Calculations on Sr10N4SeS3 in P1 (-3% biaxial strain in the (010) plane) with HSE03 yield a calculated band gap of 1.5 eV. Calculations on SrLi2Pd in Cmcm, No. 63 with r²SCAN yield a formation energy of -0.3 eV/atom. With HSE, we obtain for K2NiF4-type Ba2SnO4 (-1% uniaxial deformation along [110]) an onset of strong absorption (10 per μm) of 5.436 eV, a reflectance at 589 nm of 9.950 %, a refractive index at 589 nm of 1.922, an extinction coefficient at 589 nm of 0.000, a refractive index at 193 nm of 2.329 and an extinction coefficient at 193 nm of 0.356. Calculations on MgCdCoAs2O8 in P1 with r²SCAN yield a magnetic moment of 0.2 μB/atom. With rVV10, we obtain for C8H6O2 in P21/c, No. 14 (remark: without LO-TO splitting) a highest zone-center phonon of 3202 cm-1. Calculations on GeAs4STe6 in P-3m1 with HSE yield a calculated smallest direct gap of 0.588 eV. Calculations on C6H10INO2 in P-1, No. 2 (at 8 GPa) with rVV10 yield a volume of 8 Å³/atom. In the lab, C6H10INO2 (P-1) at ambient pressure shows a volume of 10.57 Å³/atom (293 K, diffraction). Calculations on ZnIn2Se4 in P-42m, No. 111 with PET-OMat-S (machine-learned potential) yield a shear modulus (Hill average) of 18.17 GPa, a Young's modulus (Hill average) of 46.28 GPa, an elastic constant C11 of 48.75 GPa, an elastic constant C12 of 26.43 GPa, an elastic constant C13 of 27.31 GPa and an elastic constant C33 of 47.07 GPa. With r²SCAN+D3(BJ), we obtain for tetradymite-type Bi2Te2Se in R-3m, No. 166 a volume of 33 Å³/atom. With r²SCAN, we obtain for Sc4SiGe3 in Cm, No. 8 a bulk modulus of 100 GPa. Calculations on Nb8AlCo3Mo4 in Pm-3m, No. 221 with MACE-MPA-0 (machine-learned potential) yield a volume of 16 Å³/atom. Calculations on BaAuSeF in P4/nmm with LDA yield an elastic constant C13 of 68.44 GPa, an elastic constant C33 of 86.97 GPa, an elastic constant C44 of 18.93 GPa, a Poisson's ratio (Hill average) of 0.370, a longitudinal speed of sound in a polycrystal of 3.564 km/s and a transverse speed of sound in a polycrystal of 1.621 km/s. Calculations on As in Imma, No. 74 with rev-vdW-DF2 yield a volume of 22 Å³/atom. Experiment gives As (R-3m) a volume of 21.53 Å³/atom (diffraction). Calculations on a sheet of Ga2Te3 with GGA-PBEsol yield an ionization potential of 4.6 eV. Calculations on Sc2Zn5Hg in Amm2, No. 38 (keeping the Sc2Zn5In lattice) with GGA-PBEsol yield a density of states within about 0.2 eV of the Fermi level of 0.492 states/eV per atom. Calculations on YbI2 in Pnnm, No. 58 with HSE yield a volume of 41 Å³/atom. With GGA-PBEsol, we obtain for CaTaNbCo3 in I4/mmm, No. 139 a transverse speed of sound in a polycrystal of 2.350 km/s and an elastic Debye temperature of 314.0 K. Calculations on PbNi2Br6 in P-31m, No. 162 with r²SCAN+rVV10 yield a volume of 28 Å³/atom. Calculations on Pb3O4 in P42/mbc (-2.4% uniaxial strain along [110]) with GGA-PBEsol yield a hole mass (harmonic mean over directions) of 1.002 m_e, an energy relative to the unstrained cell of 2.430 meV/atom and a uniaxial stress, positive in tension of -1.549 GPa. Calculations on PbZn4Se5 in I4/mmm, No. 139 with HSE yield a density of states within about 0.2 eV of the Fermi level of 0.090 states/eV per atom. With r²SCAN, we obtain for In4GaP3As2 in Imm2, No. 44 a hole mass (harmonic mean over directions) of 0.130 m_e. Calculations on C12H11Cl3CoN6 in P-1, No. 2 (at 2 GPa) with rVV10 yield a largest spin moment on one atom of 2.328 μB. With PET-OMAD-S (machine-learned potential), we obtain for 3R-NbS2 in R3m (remark: doubtful: it includes the strain energy of another functional's geometry) a formation energy of -1.1 eV/atom. In experiments on NbS2 (phase not stated), the formation enthalpy is -356 kJ/mol (298.15 K). With GGA-PBEsol, we obtain for MnPdPt2Ni2 in P2/m, No. 10 a volume of 13 Å³/atom.